Al2PAsO8 [Cmmm] (strained +2.4% in shear between [001] and [100]) was studied in LDA, where its calculated Eg (direct) equals 1.862 eV.
Within PBE0, Rb2CaF4 [I4/mmm] is found to have a calculated Eg (direct) of 8.757 eV, a G_VRH of 18.90 GPa, a Hill-averaged Young's modulus of 48.52 GPa, a C11 of 80.17 GPa, a C12 of 13.31 GPa and a C13 of 19.93 GPa.
Within DD-RSH-CAM, CdZn3S4 [P-43m] is found to have a calculated Eg (direct) of 3.568 eV. Measurements on Cd0.25Zn0.75S (alloy, P63mc) find a band gap of 3.2 eV (film, optical absorption).
Within r2SCAN+rVV10, NaInGeO4 [I-4] is found to have a calculated Eg (direct) of 3.139 eV.
Within PBEsol, Ta2AlLuO8 [Cmmm] is found to have a calculated Eg (direct) of 2.454 eV.
Within evGW@r2SCAN, beta-BeO ((110) in-plane biaxial strain of +2%, no out-of-plane cell relaxation) is found to have a calculated Eg (direct) of 10.64 eV. In experiments on unstrained BeO (P63mc), the band gap is 10.6 eV.
BF2 [P21/c] (at 4 GPa) was studied in PBE0, where its calculated Eg (direct) equals 7.498 eV.
SnAlAgS4 [I-4] was studied in DD-RSH-CAM, where its calculated Eg (direct) equals 3.437 eV.
alarsite (AlAsO4) (+1.5% (0001) biaxial strain) was studied in r2SCAN+rVV10, where its calculated Eg (direct) equals 4.987 eV.
Within MS2, Cs3SO4F [P-43m] is found to have a calculated Eg (direct) of 5.097 eV.
Within PBEsol, SiC [Imm2] (at 4 GPa) (remark: doubtful: the gap is so narrow that the bands may be crossed or inverted) is found to have a calculated Eg (direct) of 1.483 eV. In experiments on SiC (3C, F-43m) at ambient pressure, the smallest direct gap is 5.8 eV (X5v-X1c critical point transition, assigned with band calculation, reflectivity).
Al2MgSe4 [I-42m] was studied in LDA, where its calculated Eg (direct) equals 2.005 eV.
K2ZnGeCl6 [R3] was studied in HSE06 (remark: doubtful: two programs disagree under PBEsol), where its calculated Eg (direct) equals 4.897 eV.
Zn3Hg2Se2Te3 [R3m] (at the lattice parameters of Cd2Zn3Se2Te3) was studied in HSE06, where its calculated Eg (direct) equals 0.284 eV.
CaHgO2 [R-3m] (+3% uniaxial strain along [11-20]) was studied in MVS, where its calculated Eg (direct) equals 3.338 eV.
Within HSE06, Mg2Be4S3Se3 [P3m1] is found to have a calculated Eg (direct) of 4.458 eV, a directional harmonic mean hole mass ⟨1/mh*⟩⁻¹ of 0.535 m0, a G_VRH of 35.26 GPa, a Hill-averaged Young's modulus of 91.05 GPa, a C11 of 124.3 GPa and a C12 of 45.85 GPa.
Al8NP7 [P-4m2] was studied in GW (G₀W₀@r2SCAN), where its calculated Eg (direct) equals 1.861 eV.
Al3NAs2 [I-4m2] ((001) in-plane biaxial strain of +4.5%, no out-of-plane cell relaxation) was studied in revM11, where its calculated Eg (direct) equals 5.755 eV.
Within HSE06, K4SeSO6 [P3m1] (-1% (0001) biaxial strain) is found to have a calculated Eg (direct) of 5.872 eV.
Within HSE06, GaInAg2F6 [C2/m] is found to have a calculated Eg (direct) of 2.488 eV and a directional harmonic mean hole mass ⟨1/mh*⟩⁻¹ of 2.487 m0.
Zn2Mg3O5 [R-3m] (at 4 GPa) was studied in HSE06, where its calculated Eg (direct) equals 4.887 eV.
SrIn2Cl2Br2 [C2/m] was studied in M08-HX, where its calculated Eg (direct) equals 5.169 eV.
Within HSE06, Al2B6N5P3 [P3m1] is found to have a calculated Eg (direct) of 1.902 eV.
ZnPb4SSe4 [R3m] was studied in SCAN, where its calculated Eg (direct) equals 1.407 eV.
ScCsSe2 [R-3m] (at the lattice parameters of CsScS2) was studied in B3LYP, where its calculated Eg (direct) equals 3.295 eV.
Within WC, AlGa3Zn2O8 [R-3m] (+1.5% (0001) biaxial strain) is found to have a calculated Eg (direct) of 2.811 eV.
TaPtGa [F-43m] (+1% uniaxial strain along [110]) was studied in rMGGAC, where its calculated Eg (direct) equals 1.284 eV.
GaK4Br5 [I4] (+3% (001) biaxial strain) was studied in MN12-SX, where its calculated Eg (direct) equals 4.258 eV.
Within HSE06, Ag3Cs2H5 [C2/m] is found to have a calculated Eg (direct) of 2.360 eV.
Within LDA, Li2K2SeTe [P4mm] (uniaxial strain ∥ [110]: -1.2%) is found to have a calculated Eg (direct) of 2.449 eV.
ZrMg2O4 [C2/m] was studied in PBEsol, where its calculated Eg (direct) equals 3.865 eV.
Within HSE06, ZnCdTe2 [Pmc21] (strained +3% in shear between [100] and [001]) is found to have a calculated Eg (direct) of 1.788 eV.